At the r2SCAN level, hexagonal KZnP (P63/mmc) shows a mean atomic volume of 24.2 Å3/atom. When KZnP (P63/mmc) is measured, the volume is 24.48 Å³/atom (diffraction). According to r2SCAN, α-NbPd3 has a mean atomic volume of 15.3 Å3/atom. When it is measured, the volume is 14.90 Å³/atom (diffraction). At the LDA level, NiBiSe (P213) shows a mean atomic volume of 18.8 Å3/atom. According to MACE-MPA-0 (machine-learned potential), rhombohedral CsLaS2 (R-3m) has a mean atomic volume of 33.2 Å3/atom. According to RPBE, Hf2ZrNbN4 (I-4m2) has a mean atomic volume of 11.8 Å3/atom. At the r2SCAN level, macedonite (PbTiO3) shows a mean atomic volume of 13.0 Å3/atom. Experiment gives it a volume of 12.62 Å³/atom (298 K, diffraction). At the r2SCAN level, tetragonal ZrV2C3 (I4/mmm) shows a mean atomic volume of 10.4 Å3/atom. According to GFN1-xTB (tight binding), CuAu-ordered AlGaAs2 (P-4m2) has a mean atomic volume of 22.8 Å3/atom. At the PW91 level, L12 HfRh3 shows a mean atomic volume of 15.4 Å3/atom. When it is measured, the volume is 14.96 Å³/atom (diffraction). At the MACE-MPA-0 (machine-learned potential) level, AuCd-type MoPt shows a mean atomic volume of 15.2 Å3/atom. At the r2SCAN level, hcp Cd (P63/mmc) shows a mean atomic volume of 21.9 Å3/atom. As measured, it has a volume of 21.59 Å³/atom (diffraction). At the PBE level, hexagonal close-packed Os shows a mean atomic volume of 14.3 Å3/atom. Measurements on it find a volume of 13.98 Å³/atom (diffraction). According to PBE, cubic Ag2Sn (Fm-3m) has a mean atomic volume of 23.4 Å3/atom. According to rigid-ion Morse (force field), rhombohedral MgZnO2 (R3m) (ε_biax = -0.75% in the (0001) plane) has a mean atomic volume of 11.8 Å3/atom. At the PBE level, NiAs-type VP shows a mean atomic volume of 13.4 Å3/atom. Measurements on it find a volume of 13.62 Å³/atom (diffraction). According to PBEsol+SOC, cubic InTe (Fm-3m) has a mean atomic volume of 29.3 Å3/atom. Measurements on it find a volume of 29.22 Å³/atom (diffraction). At the PBEsol level, rhombohedral Y2ScAlN4 (R-3m) shows a mean atomic volume of 12.0 Å3/atom. According to PET-MAD-S 1.6 (machine-learned potential), trigonal Al2PAs (P3m1) (ε_biax = +3.6% in the (0001) plane) has a mean atomic volume of 23.0 Å3/atom. At the LDA level, rutile SnO2 (P42/mnm) shows a mean atomic volume of 11.9 Å3/atom. When SnO2 (P42/mnm) is measured, the volume is 11.91 Å³/atom (diffraction). At the r2SCAN level, wurtzite SiC shows a mean atomic volume of 10.3 Å3/atom. In the lab, SiC (P63mc) shows a volume of 10.34 Å³/atom (diffraction). According to PBEsol, trigonal TiSiC2 (P3m1) (+1% [0001] uniaxial strain) has a mean atomic volume of 11.5 Å3/atom. At the PET-MAD-S 1.6 (machine-learned potential) level, rhombohedral BeZnSeTe (R3m) shows a mean atomic volume of 22.6 Å3/atom. According to r2SCAN, rhombohedral CaCN2 (R-3m) has a mean atomic volume of 14.6 Å3/atom. In experiments on it, the volume is 14.54 Å³/atom (diffraction). According to EAM (force field), hexagonal TiTaAg2 (P-6m2) has a mean atomic volume of 17.7 Å3/atom. At the GFN1-xTB (tight binding) level, wurtzite InN (P63mc) (+2.4% biaxial strain in the (0001) plane) shows a mean atomic volume of 17.9 Å3/atom. Experiment gives unstrained InN (P63mc) a volume of 15.39 Å³/atom (diffraction). According to PET-OMAD-S (machine-learned potential), cubic Pb4SeS3 (Pm-3m) has a mean atomic volume of 26.4 Å3/atom. At the r2SCAN level, cubic Cd4S3Se (P-43m) shows a mean atomic volume of 26.1 Å3/atom. According to PBEsol, δ-Al3Ni2 (P-3m1) (at 2 GPa) has a mean atomic volume of 13.3 Å3/atom. At the PBEsol level, GaBAs2 (P-4m2) shows a mean atomic volume of 17.8 Å3/atom. At the PBE level, trigonal CsRb2I3 (P-3m1) shows a mean atomic volume of 47.2 Å3/atom. According to r2SCAN, trigonal CuRu3Al2 (P-3m1) has a mean atomic volume of 13.1 Å3/atom. At the PBEsol level, antifluorite Li2Se (Fm-3m) (ε_biax = +1% in the (111) plane) shows a mean atomic volume of 17.8 Å3/atom. In experiments on unstrained Li2Se (Fm-3m), the volume is 18.05 Å³/atom (diffraction).